First-principles data

LDA (VWN) predicts that a (111)-oriented surface of copper (Cu) (thickness t = 4.1 Å) has a N(E) within ~0.2 eV of EF of 0.351 states/eV per atom.

MACE-MPA-0 (machine-learned potential) gives WTiSi2(100) surface in No. 44 (thickness t = 7.7 Å) a surface energy σ of 2.1 J/m².

DFT-PBE gives Ti2RuOs in No. 225 (remark: doubtful: it includes the strain energy of another functional's geometry) an enthalpy of mixing ΔH_mix from the Pm-3m end members TiOs and TiRu of -3.105 meV per atom.

DFT-HSE06 predicts that a (001)-oriented surface of palladium diarsenide (PdAs2) in No. 15 (thickness t = 8.0 Å) has an electron work function of 4.6 eV.

PET-OMAD-S (machine-learned potential) predicts that a neutral Ca-on-Sn antisite in CaHfAg2Sn4 in P4/mmm (32-atom cell, from the pure elements) has a ΔEf of -0.2 eV.

DFT (LDA) gives RhPt(101) surface in No. 123 (thickness t = 20.3 Å) a N(E) within ~0.2 eV of EF of 1.887 states/eV per atom.

r2SCAN+D4 predicts that P_O in magnesium oxide (MgO) (substitution level 1/16) has a net spin magnetic moment per cell of 1 μ_B and a maximum local spin moment of 0.330 μ_B.

PBE+D3(BJ) gives ZrV2O6H2 in No. 164 a me* of 1.54 m0.

r2SCAN+rVV10 predicts that zirconium carbosulfide MAX phase(11-20) surface in No. 194 (thickness t = 6.8 Å) (remark: doubtful: it includes the strain energy of another functional's geometry) has a surface energy σ of 2.6 J/m².

WC predicts that S_O (4-fold site) in HgZnO2 in No. 156 (substitution level 1/18) (remark: doubtful: it includes the strain energy of another functional's geometry) has a substitutional energy of 0.9 eV.

DFT-PBEsol gives Si_C (next to 4 Hf and 2 Ti) in Hf3TiC4 in No. 221 (substitution level 1/16) a N(E) within ~0.4 eV of EF of 0.164 states/eV per atom.

DFT (LDA) predicts that CrSBr in Pmmn has a maximum local spin moment of 3.206 μ_B. As measured, it has an ordered moment of 3.09 μB (for Cr, at 1.8 K, by neutron diffraction, on a powder).

DFT-PBE predicts that Co2AgCu4(100) surface in No. 12 (thickness t = 10.5 Å) has a N(E) within ~0.2 eV of EF of 0.755 states/eV per atom, a spin polarization near the Fermi level of -57.27 % and a maximum local spin moment of 1.784 μ_B.

r2SCAN+rVV10 predicts that Sn3PtSe8 in No. 164 has a ΔEf of -0.4 eV atom⁻¹.

PBE+D3(BJ) predicts that a sheet of AuBiAsBr in R3m (1 layer) has a mean NN distance of 2.803 angstrom, a thickness between the outermost atoms of 4.011 angstrom and an a-axis lattice constant of 4.328 angstrom.

MACE-MPA-0+D3(BJ) (machine-learned potential) predicts that CdZnGeO4 in No. 51 has an atomic volume of 12 Å^3/atom.